Simulation summary

* YCuSnSeS$_2$ (No. 9): r²SCAN hole conductivity effective mass (directional harmonic mean) 0.831 m₀, G$_{VRH}$ 24.72 GPa, Young's modulus (Voigt–Reuss–Hill average) 62.32 GPa, largest normal-mode wavenumber at the simulation cell's Brillouin-zone center 293.6 1/cm, enthalpy of mixing ΔH$_{mix}$ from the Ama2 end members YCuSnS$_3$ and YCuSnSe$_3$ -0.813 meV/atom, Poisson's ratio from the Hill-averaged bulk and shear moduli 0.260
* LaZrZnCd (No. 139): r2SCAN+SOC calculated energy gap 0.00 eV
* YInSb2S8 (C2/m, #12): r2SCAN+D3(BJ) formation energy per atom -0.76 eV/atom
* Ag$_4$ZrTe$_3$S (No. 8): r²SCAN formation energy per atom -0.47 eV/atom
* V$_2$CuGa (No. 47): GGA-PBEsol softest optical mode frequency at q = 0 (negative if unstable) 134.7 1/cm, dimensionless electron–phonon coupling λ$_{el}$-ph 0.457, electron MFP at room temperature 4.934 nm
* Cs$_4$TlI$_4$Cl (No. 79): HSE (remark: doubtful: it includes the strain energy of another functional's geometry) enthalpy of mixing ΔH$_{mix}$ from the I4 end members Cs$_4$TlCl$_5$ and Cs$_4$TlI$_5$ 1.299 meV/atom
* VCu$_7$ (No. 225): HSE average volume per atom 12.6 Å³/atom
* NaBC (No. 194), (0001) biaxial strain, ε = -1.5%: r2SCAN+D3(BJ)-ATM calculated energy gap 1.17 eV
* Sr3SiO (Imma): HSE calculated energy gap 0.56 eV; vs expt.: Sr3SiO (Pnma): band gap 0.84 eV (powder, diffuse reflectance)
* CaAuSb (P63mc), -2.4% uniaxial strain along [1-100]: r²SCAN average DOS within approximately ±0.2 eV of the Fermi level 0.073 states/eV per atom, strain energy 4.621 meV/atom, applied uniaxial stress (σ > 0 for tension) -2.455 GPa
* Sc$_4$PSe$_3$ (No. 221), (111) biaxial strain, ε = -2%: PET-OMAD-S (machine-learned potential) average volume per atom 18.9 Å³/atom
* Tl$_2$SCl$_6$ (No. 225): LC-ωPBE average volume per atom 26.7 Å³/atom
* Ca$_3$Sn$_2$GeTe$_6$ (No. 1): OFR2 (remark: doubtful: it includes the strain energy of another functional's geometry) formation energy per atom -0.97 eV/atom
* chalcopyrite copper aluminum selenide: PET-OMat-S+D3(BJ) (machine-learned potential) mean phonon thermal conductivity κ$_{ph}$ at a temperature of 300 K 4.737 W m-1 K-1, 300 K lattice thermal conductivity (LTC) transverse to the c axis 4.739 W m-1 K-1, lattice thermal conductivity κ$_L$ along c at room temperature 4.733 W m-1 K-1, κ$_l$,avg (300 K, no isotope scattering) 4.778 W m-1 K-1
* TlInH$_2$S$_2$ (No. 2): LDA calculated energy gap 0.86 eV
* D019 Fe3Ga (P63/mmc), -0.8% uniaxial strain along [0001]: GGA-PBEsol softest optical mode frequency at q = 0 (negative if unstable) 138.4 1/cm
* RbLiAg$_2$Te$_2$ (No. 164): MACE-MPA-0 (machine-learned potential) formation energy per atom -0.63 eV/atom
* SbNbO$_4$ (No. 14): HSE calculated energy gap 3.32 eV; vs expt.: SbNbO4 (Pna21): band gap 3.1 eV (powder, diffuse reflectance)
* CsKBiF$_6$ (No. 156): GGA-PBEsol (remark: doubtful: the average over energy may be far from the value at the Fermi level itself, and can even change the other way) average DOS within approximately ±0.4 eV of the Fermi level 0.294 states/eV per atom
* GdSnAl3 (I4mm): HSE calculated energy gap 0.00 eV
* CaTi2O4-type magnesium aluminium oxide, -0.5% uniaxial deformation along [001]: evGW0@r2SCAN calculated energy gap 8.69 eV
* ZnSiN2 (R3m): GGA-PBEsol bulk modulus K 185 GPa
* BaLa2Se3 (P-3m1): GGA-PBEsol elastic stiffness constant C$_{33}$ 90.88 GPa, elastic stiffness constant C$_{44}$ 51.53 GPa, orientationally averaged unscreened plasma frequency 3.281 eV, free-carrier plasma energy in the ab plane 3.533 eV, c-axis Drude plasma frequency 2.709 eV, direction-averaged ρλ 25.02 10⁻¹⁶ Ω m²
* In5N4Sb (I-4): GGA-PBEsol G$_{VRH}$ 38.40 GPa, Young's modulus (Voigt–Reuss–Hill average) 102.5 GPa, elastic stiffness constant C$_{11}$ 141.9 GPa, elastic stiffness constant C$_{12}$ 74.70 GPa, elastic stiffness constant C$_{13}$ 87.52 GPa, elastic stiffness constant C$_{33}$ 145.6 GPa